Computed values

GGA-PBEsol predicts that Fe6PdNi (P4/mmm) (-1.5% biaxial strain in the (001) plane) has an a-axis length of 3.831 Å, a lattice constant c of 6.393 Å, a density of 8.852 g/cc, an avg. NN distance rNN of 2.468 Å, a shortest Pd–neighbor distance in the first coordination shell of 2.551 Å and a maximum first-shell Pd–neighbour separation r_max of 3.197 Å.

GGA-PBEsol gives SnSi2Ge3 (I-4m2) (-0.75% biaxial strain in the (001) plane) a calculated direct band gap of 0.166 eV.

GGA-PBE predicts that ZnSiO3 (Cm) (remark: doubtful: the result may have an error that comes from the set-up or the analysis) has an average distance from the Si site to its first coordination shell of 1.836 Å.

MACE-MPA-0 (machine-learned potential) predicts that a 2D sheet of WPI (-1.5% biaxial strain in its plane) (remark: without LO-TO splitting) has a highest phonon wavenumber at q = 0 (without LO–TO splitting) of 266 cm^-1.

HSE gives Bi2ScAlO6 (P4/mmm) a calculated direct band gap of 2.196 eV.

revPBE predicts that AgCu2Au (P3m1) (+2.4% biaxial strain in the (10-10) plane, other dimensions held) has a calculated VBM–CBM gap of 0.00 eV.

PBE+D3 predicts that AlBNAs (P-6m2) (+1% biaxial strain in the (0001) plane, other dimensions held) has a directionally averaged hole effective mass (harmonic mean) of 1.081 m0, an E(ε) − E(0) of 4.833 meV/atom and an avg. in-plane stress (+ = tension) of 4.811 GPa.

GGA-PBE predicts that Mo6IrPt (Pm-3) (+1.12% shear strain between [110] and [001]) has an avg. NN distance rNN of 2.564 Å, a shortest Ir–neighbor distance in the first coordination shell of 2.786 Å and a maximum first-shell Ir–neighbour separation r_max of 2.800 Å.

PET-OMat-S (machine-learned potential) predicts that a 2D sheet of CdF2 (+1.6% uniaxial strain along a shortest lattice vector) has an E(ε) − E(0) of 1.037 meV/atom and a 2D uniaxial stress σ (positive in tension) of 0.567 N/m.

GGA-PBEsol gives Mn2Cu3 (I4/mmm) (-1% uniaxial strain along [100]) a net spin moment of 1.47 μ_B/atom.

AM05 predicts that Ga3PAs2 (P3m1) has a formation energy of -0.35 eV atom⁻¹.

r2SCAN0 gives KAlHf2O6 (Amm2) a calculated VBM–CBM gap of 5.53 eV.

GGA-PBEsol gives HCrO2 (Pm) (+2.4% uniaxial strain along [001], other dimensions held) a net spin moment of 0.00 μ_B/atom.

DFT-LDA predicts that Mo2SSe2Te (P3m1) (+0.5% biaxial strain in the (0001) plane) (remark: without LO-TO splitting) has a highest phonon wavenumber at q = 0 (without LO–TO splitting) of 423 cm^-1.

GGA-PBE predicts that LiMg6GaO8 (P4/mmm) (+1% uniaxial strain along [110]) has a calculated VBM–CBM gap of 2.42 eV.

GW (G0W0 from PBE) gives vacancy-ordered double perovskite K2TiCl6 a calculated direct band gap of 4.636 eV.

PBEsol+D3 predicts that ordered InP0.75As0.25 (Cm) (remark: doubtful: the gap is so narrow that the bands may be inverted) has a directionally averaged hole effective mass (harmonic mean) of 0.076 m0.

GGA-PBE gives TaZrSe2 (P-6m2) a volume per atom of 21.8 Å3/atom.

r2SCAN+D3(BJ) predicts that Bi2Se (P-3m1) has a volume per atom of 30.9 Å3/atom.

GGA-PBE predicts that HfSn3Se8 (P-3m1) (remark: doubtful: the gap is so narrow that the bands may be crossed or inverted) has a calculated VBM–CBM gap of 0.02 eV.

GGA-PBEsol gives B2 ScAg a density of 6.557 g/cc, an avg. NN distance rNN of 2.929 Å, an a-axis length of 3.382 Å and a Sc-site bond length averaged over the 8 nearest neighbours of 2.929 Å. When it is measured, a = 3.412 Å (experimental lattice constant quoted from earlier work).

GGA-PBEsol gives TaWRu2 (Pmmm) (at 5 GPa) a maximum first-shell Ta–neighbour separation r_max of 2.872 Å and a volume change of -1.610 %.

SevenNet-0+D3(BJ) (machine-learned potential) predicts that Sc3InO6 (Pc) has a bulk modulus B0 of 172 GPa.

MACE-MPA-0 (machine-learned potential) predicts that TiNbO4 (I-4m2) (at 7.5 GPa) has a volume per atom of 11.9 Å3/atom.